Computed values

Crystal; Symmetry; Case; Theory; Result; experiment
Ba4Ta2O9; P63/m; -; HSE06; calculated minimum direct band gap 5.656 eV; -
tetragonal H4IN; -; -; M08-HX; calculated minimum direct band gap 6.803 eV; -
MgGaF5; C2/c; -2.4% biaxial strain in the (100) plane; HSE06; "calculated minimum direct band gap 7.985 eV; hole effective mass m_h* harmonically averaged over directions 3.473 m_e; strain energy per atom 10.13 meV per atom; ⟨σ_∥⟩ (tension positive) -5.602 GPa"; -
C50H48N6S2; P-1; -; HSE06+D3(BJ); calculated minimum direct band gap 1.428 eV; -
chalcopyrite silver aluminium selenide; I-42d; -; HSE06; "calculated minimum direct band gap 2.326 eV; median energy of optical transitions 6.600 eV"; band gap = 2.5 eV
monoclinic As2Ca4CdMgP2; Cm; +1% (001) biaxial strain; HSE06; "calculated minimum direct band gap 2.050 eV; strain energy per atom 1.524 meV per atom; ⟨σ_∥⟩ (tension positive) 1.046 GPa"; -
rhombohedral Ag3KRb2Sb2; R-3m; -; B1WC; calculated minimum direct band gap 2.090 eV; -
rhombohedral S2Se2Te3Zn7; R3m; -; HSE06; calculated minimum direct band gap 1.319 eV; -